Simulation summary

PBEsol gives TlPbTeBr (R3m) a ΘD (elastic) of 122.7 K.
rev-vdW-DF2 predicts that Pb1 S4 Sr3 (Pmmm) has a volume of 27 A^3/atom.
r²SCAN predicts that Ba2 Bi1 O6 Sb1 (C2/m) (+2% axial strain in the [100] direction) (remark: without LO-TO splitting) has a top zone-centre optical mode of 678 1/cm.
optB88-vdW gives Au2 S1 Sn1 Te2 (P3m1) (in the In2SnSTe2 lattice) (remark: doubtful: a control may not isolate what it is meant to, or may not be quite as described) a D(E) averaged from about 0.2 eV below to about 0.2 eV above EF of 0.629 states/eV per atom.
r²SCAN gives wurtzite BeO (P63mc) a cell parameter a of 2.694 Å, a cell parameter along the c axis of 4.376 Å, a D_calc of 3.019 g/cm^3, a mean nearest-neighbor separation of 1.645 Å and an average distance from Be to its 4 nearest neighbors of 1.647 Å. Experiment gives BeO (P63mc) a = 2.698, c = 4.377 Å (bromellite (zincite type), 299 K, X-ray diffraction) and a density of 3.01 g/cm³ (wurtzite, X-ray density).
r²SCAN predicts that rutile NbO2 (in the MoO2 lattice) has a lowest Γ-point phonon frequency excluding acoustic modes (imaginary reported as negative) of 26.10 1/cm.
r²SCAN gives Ga1 In1 N4 Sc2 (Pm) (in the Sc2InAlN4 lattice) (remark: without LO-TO splitting) a top zone-centre optical mode of 671 1/cm.
r²SCAN gives Nb1 Pd4 (I4/m) (-1.5% (001) biaxial strain, out-of-plane dimension fixed) a lowest Γ-point phonon frequency excluding acoustic modes (imaginary reported as negative) of 141.0 1/cm.
MS0 predicts that Pt1 Rh1 Sn1 Zn1 (Pmmm) has a volume of 15 A^3/atom.
PBEsol+D3(BJ) predicts that Be4CdSSe4 (Imm2) has a directionally averaged hole effective mass (harmonic mean) of 0.400 m_0.
PBEsol gives BaSrPdMg (R3m) a volume of 36 A^3/atom.
HSE06+D3 predicts that S2 Zr1 (P63mc) ((0001) in-plane biaxial strain of -4.5%) (remark: without LO-TO splitting) has a top zone-centre optical mode of 397 1/cm. When unstrained S2 Zr1 (1T trigonal (phase I), P-3m1) is measured, the highest zone-centre phonon is 332.7 cm⁻¹ (powder, Raman scattering).
HSE06 predicts that Ca1 Fe1 Ge2 Ru1 (I-4m2) has an elastic modulus C13 of 69.09 GPa, an elastic modulus C33 of 184.8 GPa, an elastic modulus C44 of 63.17 GPa, a largest atomic spin magnetic moment of 3.023 Bohr magnetons, a ν_VRH of 0.258 and a polycrystalline P-wave velocity of 5.404 km s⁻¹.
SOGGA11-X predicts that Au3 K1 Na2 P1 Sb1 (R3m) (+1.6% (0001) biaxial strain, out-of-plane dimension fixed) has a calculated lowest direct band-gap energy E_dir of 2.548 eV.
PBEsol predicts that ordered Cd0.25Zn0.75S (R3m) (remark: without LO-TO splitting) has a top zone-centre optical mode of 341 1/cm.
PBEsol gives K2 O3 Ti1 (Imm2) a lowest Γ-point phonon frequency excluding acoustic modes (imaginary reported as negative) of 117.1 1/cm, an average electronic part of the relative permittivity of 3.456, a directionally averaged lattice thermal conductivity κL at room temperature of 4.063 W/(m K), a mean κ_lat of the monoisotopic crystal at room temperature of 4.075 W/(m K) and a n_avg (long-wavelength limit, mean over directions) of 1.859.
PBEsol predicts that Hf1 Pb2 (P4/nmm) (remark: without LO-TO splitting) has a top zone-centre optical mode of 135 1/cm.
LDA predicts that 2H-NbSe2 (P63/mmc) (+4.5% (0001) biaxial strain, out-of-plane dimension fixed) (remark: without LO-TO splitting) has a top zone-centre optical mode of 262 1/cm.
PBEsol predicts that S2 Sn1 Sr1 (Pm) has a bulk modulus B of 45 GPa.
MS-PBEl gives Cd1 Ga1 Sb1 Se1 (R3m) ((0001) in-plane biaxial strain of -1%) a total energy per atom referenced to zero strain of 1.783 meV per atom and a ⟨σ∥⟩ (tension positive) of -0.972 GPa.
AM05 gives Lu1 O8 V2 Y1 (I-4) a volume of 12 A^3/atom.
r²SCAN gives Ba1 Ge2 Pd1 Si1 (I4mm) ((100) in-plane biaxial strain of +1%) a volume of 21 A^3/atom.
PET-OMat-S (machine-learned potential) predicts that Ge1 La1 Ru1 (P4/nmm) has a volume of 22 A^3/atom.
MACE-MPA-0+D3(BJ) (machine-learned potential) predicts that As1 Ga3 In1 Sb3 (Pm) has a polycrystalline P-wave velocity of 4.016 km s⁻¹, a transverse sound velocity vt of the polycrystalline aggregate of 2.166 km s⁻¹ and a ΘD (elastic) of 235.4 K.